Computed values

* CrB-type RhTh: DFT-r2SCAN mean atomic volume 23.2 Å³/atom
* Ba5W2O11 (space group Immm): r2SCAN+rVV10 mean atomic volume 16.2 Å³/atom
* half-Heusler CuMgSb: DFT-r2SCAN mean atomic volume 19.7 Å³/atom; vs expt.: volume 19.55 Å³/atom (diffraction)
* AsGaIZn (space group P-3m1): r2SCAN+rVV10 mean atomic volume 27.1 Å³/atom
* CsH2Li (space group Fd-3m): DFT-r2SCAN mean atomic volume 18.6 Å³/atom
* Au5CdNb (space group Cm): DFT-r2SCAN mean atomic volume 17.8 Å³/atom
* ErOs2Zr (space group P4/mmm): DFT-r2SCAN mean atomic volume 18.2 Å³/atom
* YRe2 (space group Fd-3m): DFT-PBE mean atomic volume 18.8 Å³/atom
* Al2CaGeO6 (space group C2): DFT-r2SCAN mean atomic volume 10.9 Å³/atom
* AlZn2Zr (space group P4/mmm): DFT-r2SCAN mean atomic volume 16.5 Å³/atom
* NbPd8Ti (space group P-4m2), treated as non-magnetic: DFT-r2SCAN mean atomic volume 15.0 Å³/atom
* rubidium monoxide (space group P-3m1): HSE06+D3 mean atomic volume 26.1 Å³/atom; vs expt.: Rb2O (Fm-3m): volume 25.52 Å³/atom (diffraction)
* GePbS2 (space group P21): r2SCAN+rVV10 mean atomic volume 24.1 Å³/atom
* β-MoGe2 (space group I4/mmm): DFT-PBE mean atomic volume 15.4 Å³/atom; vs expt.: MoGe2 (Pnma): volume 15.65 Å³/atom (diffraction)
* CdI2-type magnesium iodide: r2SCAN+rVV10 mean atomic volume 34.3 Å³/atom; vs expt.: volume 34.18 Å³/atom (150 K, diffraction)
* lead(II) iodide (space group P63/mmc): r2SCAN+rVV10 mean atomic volume 41.5 Å³/atom; vs expt.: PbI2 (R-3m): volume 41.84 Å³/atom (diffraction)
* NiRaSi (space group Pnma): DFT-r2SCAN mean atomic volume 27.1 Å³/atom
* BiO5Th3 (space group P4/nmm): r2SCAN+rVV10 mean atomic volume 17.0 Å³/atom
* CdHg2MgS4 (space group P-4m2): DFT-r2SCAN mean atomic volume 25.0 Å³/atom
* Bi2F8Zn (space group C2/m): DFT-r2SCAN mean atomic volume 14.4 Å³/atom
* O6Pb3Ti (space group R3): rev-vdW-DF2 mean atomic volume 13.9 Å³/atom
* ThAs3N (space group P21/m): DFT-r2SCAN mean atomic volume 22.1 Å³/atom
* BiCa2I (space group I41/amd): r2SCAN+rVV10 mean atomic volume 34.4 Å³/atom
* diyttrium carbide electride: r2SCAN+rVV10 mean atomic volume 22.9 Å³/atom; vs expt.: volume 22.71 Å³/atom (diffraction)
* ThZrIr2Sb2 (space group P21/m): r2SCAN+D4 mean atomic volume 21.1 Å³/atom
* fcc lanthanum (space group Fm-3m): DFT-PBE mean atomic volume 36.9 Å³/atom; vs expt.: volume 37.03 Å³/atom (diffraction)
* LiPbOBr (space group P4/nmm): HSE06+D3 mean atomic volume 20.6 Å³/atom
* Al4Te3S3 (space group Cm): r2SCAN+rVV10 mean atomic volume 27.5 Å³/atom
* Pd2Ag4Au3 (space group Cm): r2SCAN+rVV10 mean atomic volume 16.5 Å³/atom
* GeS2Sn (space group P21/m): vdW-DF3-opt2 mean atomic volume 22.7 Å³/atom
* GeOsZr (space group Pnma): DFT-r2SCAN mean atomic volume 16.9 Å³/atom
* Ba2YNbO6 (space group Fm-3m): DFT-r2SCAN mean atomic volume 15.1 Å³/atom; vs expt.: volume 14.99 Å³/atom (diffraction)